silicon, (001) surface, 17.8 Å film, hydrogen-capped by r2SCAN → ionisation energy 5.01 eV
φ-AgIn₂, (101) surface, 8.7 Å film by revPBE (remark: doubtful: it includes the strain energy of another functional's geometry) → surface energy γ 0.30 J m⁻²
rock-salt sodium fluoride (Fm3̄m) by PBEsol → cell volume per atom 12.5 Å³ per atom [experiment: volume 12.44 Å³/atom (303 K, diffraction)]
15R-zinc sulfide, Ga substitutional on Zn (site 3 of 5), 20% Ga by PBEsol → lattice parameter along the a axis 3.882 Å, average of the 4 shortest interatomic distances from the doping site 2.362 Å, relative change in mean atomic volume 4.057 %
BiSbSTe2 (R3m), sheet, 2 layers by PBE+D3(BJ) → cleavage energy Ecl 0.46 J m⁻²
InGa₃AlAs₅ (Cm), neutral vacant Ga site (site 3 of 3), 30-atom cell by PBE → largest atomic spin magnetic moment 0.115 μ_B
Y₂Ni₂BiSb (R3m), (112̄0) surface, 8.9 Å film by LDA → calculated band-gap energy 0.15 eV
Li₂BiNbO₆ (R3̄) by r2SCAN → cell volume per atom 11.2 Å³ per atom
Sb4SeS5 (Cm), sheet, 2 layers by PBE0@PBE (remark: doubtful) → ionisation energy 5.65 eV
La₄Pt₄Bi₃Sb (P4̄3m) by PBEsol → Hill-averaged shear modulus GH 35.74 GPa, E_Hill 94.74 GPa, highest zone-center phonon frequency of the computed cell 159.0 1/cm, mixing energy relative to LaPtBi and LaPtSb in the F4̄3m structure 0.094 meV per atom, VRH Poisson's ratio 0.326, vL (polycrystal) 3.574 km s⁻¹
Sn₃PtS₈ (R3̄m) by r2SCAN (remark: doubtful: it includes the strain energy of another functional's geometry) → ΔEf -0.51 eV atom⁻¹
gallium arsenide, (110) surface, 12.1 Å film by PET-OMAD-S+D3(BJ) (machine-learned potential) → surface energy γ 0.94 J m⁻² [experiment: surface energy 0.76 J/m² ((110) face, fracture surface energy)]
LaCoSi (P4/nmm) by r2SCAN → net spin moment 0.13 μB/atom
HfSn₃Se₈ (P2/m), S substitutional on Se (site 3 of 4), 1 in 16 by PET-MAD-S 1.6 (machine-learned potential) (remark: doubtful: it includes the strain energy of another functional's geometry) → energy of substitution -0.14 eV
Ba₂N₂C₂S₂ICl (Pm) by revPBE (remark: doubtful) → me* 1.53 m0
yttrium niobate (P2/c), (001) surface, 8.0 Å film by LDA → electron affinity (EA) 4.20 eV